Sr2ZrSnO6 (I4/m, #87), +0.75% biaxial strain in the (001) plane
functional: rSCAN
remark: doubtful
hole mass (harmonic mean over directions): 2.181 m_e

LiAgP2S6 (C2, #5), -1.5% biaxial strain in the (010) plane, other dimensions held
functional: PBE
remark: doubtful
hole mass (harmonic mean over directions): 0.975 m_e

zinc silicon nitride (ZnSiN2) (R3m, #160), at 5 GPa
functional: PBE+D3(BJ)
hole mass (harmonic mean over directions): 0.622 m_e

CsRbPt3S4 (Cmcm)
functional: r2SCAN
hole mass (harmonic mean over directions): 1.237 m_e
energy relative to the Fmm2 order: 0.289 meV/atom

Ba2AlTaO6 (P4/mmm)
functional: PBEsol
remark: doubtful
hole mass (harmonic mean over directions): 1.477 m_e

monoclinic indium monoselenide (C2/m, #12)
functional: PBE+D3(BJ)
hole mass (harmonic mean over directions): 0.249 m_e
experimental value: InSe (gamma-rhombohedral, R3m): hole mass 0.17 m_e (along c, quoted measured value from earlier work)

Hg3Cd3SeTe5 (P3m1, #156)
functional: r2SCAN
remark: doubtful: the gap is so narrow that the bands may be inverted
hole mass (harmonic mean over directions): 0.068 m_e

Rb2Se3 (Cmc21, #36), -2.25% uniaxial strain along [010]
functional: vdW-DF-C09
remark: doubtful
hole mass (harmonic mean over directions): 1.108 m_e